[PBEsol] CuSbS2 [Pnma], -0.5% uniaxial strain along [001]: computed band gap = 0.60 eV; vs observed: unstrained CuSbS2 (Pnma): band gap = 1.5 eV
[PBEsol] PbNi2O3 [Cmmm], at 2 GPa: computed band gap = 0.00 eV
[PBEsol] LuScTa2O8 [P2]: computed band gap = 4.15 eV
[HSE06] cubic BaZrO3, (001) plane strained biaxially by +1.5%: computed band gap = 4.47 eV; vs observed: unstrained BaZrO3 (cubic perovskite, Pm-3m): band gap = 5.3 eV
[HSEsol] beta-Nb3Br8, (0001) plane strained biaxially by +2%: computed band gap = 0.18 eV; vs observed: unstrained Nb3Br8 (layer-dimerized low-temperature phase, R-3m): optical gap = 0.37 eV (single crystal, FTIR transmission spectroscopy)
[GW (G0W0 from PBE)] Mg3CTe [Pm-3m], (001) plane strained biaxially by +2.4%: computed band gap = 1.02 eV
[HSE06@PBE] wurtzite ZnS [P63mc]: computed band gap = 3.47 eV; vs observed: band gap = 3.91 eV (2H, 2 K, gap at Gamma)
[PBEsol] Hf2CN [R-3m], uniaxially strained by +1% along [100]: computed band gap = 0.00 eV
[rev-vdW-DF2] Mo4SSe7 [P3m1], (0001) plane strained biaxially by +1%: computed band gap = 0.51 eV
[HSE06@PBE] Hf3ZrO8 [Amm2], uniaxially strained by +2% along [001]: computed band gap = 6.44 eV
[LDA] TaWCr2P4 [Amm2]: computed band gap = 0.00 eV
[LDA (VWN)] YGaN2 [P3m1], (0001) plane strained biaxially by +1.2%: computed band gap = 0.75 eV
[HSE06@PBE] CdI2-type MgI2 [P-3m1], +3.38% shear strain between [1-100] and [11-20]: computed band gap = 4.29 eV
[PBEsol] BaLaBiCl8 [C2], +2% [010] uniaxial strain, lateral dimensions fixed: computed band gap = 3.05 eV
[LDA] SnGeTe2 [Cm], +1.2% [001]/[010] shear strain: computed band gap = 0.28 eV
[PBEsol] Zn2SSe [R3m], uniaxially strained by -0.8% along [0001]: computed band gap = 1.45 eV
[PBE] wurtzite CdS [P63mc], -1.6% biaxial strain in the (0001) plane: computed band gap = 1.09 eV; vs observed: unstrained CdS (P63mc): band gap = 2.4 eV (bulk)
[HSE06] SiSe2 [Ibam]: computed band gap = 2.44 eV; vs observed: SiSe2 (phase not stated): band gap = 2.4 eV
[SCAN] Ti2CGe [P63/mmc], lattice parameters set to Ti2CSn values: computed band gap = 0.00 eV; vs observed: unstrained Ti2CGe (P63/mmc): band gap = 0 eV (a metal, no gap)
[WC] GeSiO4 [Cmmm], (100) plane strained biaxially by -0.5%: computed band gap = 2.75 eV
[r2SCAN] Ag2Hg [P6/mmm], lattice parameters set to Ag2Bi values: computed band gap = 0.00 eV
[PBEsol] BiSbTe3, two-dimensional structure, biaxial strain ε∥ = -1%: computed band gap = 0.81 eV
[PBEsol] TiNbS4 [P3m1]: computed band gap = 0.00 eV
[PBEsol] PtNi3Si4 [Pm], (001) plane strained biaxially by +0.5%: computed band gap = 0.00 eV